| crystal | symmetry | system | functional | volume [Å³ per atom] | expt. |
|---|---|---|---|---|---|
| YZr2N3 | I4/mmm | - | DFT (r2SCAN) | 12.8 | - |
| C16H16Ag2F6N2O6S4 | P-1 | - | r2SCAN+rVV10 | 10.9 | - |
| AlxRu1−xAs (x = 0.633) | F-43m | random mixed crystal | DFT (r2SCAN) | 22.0 | - |
| NaZn2(SO3)2(OH)·H2O | P-1 | - | r2SCAN+rVV10 | 10.8 | - |
| Ti2CF2 | P-3m1 | - | r2SCAN+rVV10 | 11.1 | - |
| calcium scandium oxide | Pnma | - | DFT (r2SCAN) | 11.7 | volume = 12.20 Å³/atom (diffraction) |
| NbxNi1−xB (x = 0.733) | Cmcm | random mixed crystal | DFT (r2SCAN) | 10.7 | - |
| F6 Ir1 Ni1 | P-31c | - | DFT (r2SCAN) | 11.7 | - |
| GdAlxSc1−xO3 (x = 0.25) | Pnma | random mixed crystal | DFT (r2SCAN) | 12.0 | - |
| Bi3 In1 Te6 | R3m | - | r2SCAN+rVV10 | 34.0 | - |
| BexV1−xSe (x = 0.933) | F-43m | random mixed crystal | DFT (r2SCAN) | 17.7 | - |
| CaxSr1−xV4O9 (x = 0.375) | P4/n | random mixed crystal | r2SCAN+U | 12.9 | - |
| CuAlTeSe | I-42d | random mixed crystal | r2SCAN+rVV10 | 24.1 | - |
| monoclinic hafnium molybdate | C2/c | - | DFT (r2SCAN) | 12.9 | - |
| Hf1 O6 V2 | C2/m | - | r2SCAN+U | 13.6 | - |
| LaYBiO2 | I4/mmm | random mixed crystal | DFT (r2SCAN) | 22.1 | - |
| GaxB1−xN (x = 0.867) | P6_3mc | random mixed crystal | DFT (r2SCAN) | 10.6 | - |
| Ge1 O4 Sr1 Tl2 | Pmn2_1 | - | r2SCAN+rVV10 | 19.9 | - |
| FexMn1−xB4 (x = 0.5) | Pnnm | random mixed crystal | DFT (r2SCAN) | 7.2 | - |
| Sb1 Se7 Sn4 | Cm | - | r2SCAN+rVV10 | 26.9 | - |
| P1 Pu1 S4 | P-1 | - | r2SCAN+rVV10 | 24.1 | - |
| ordered InAs0.75P0.25 | Pmm2 | - | r2SCAN+rVV10 | 27.4 | - |
| C12H10MgO5S | C2/c | - | r2SCAN+rVV10 | 10.9 | - |
| Ag2GeO3 | P212121 | - | DFT (r2SCAN) | 14.3 | - |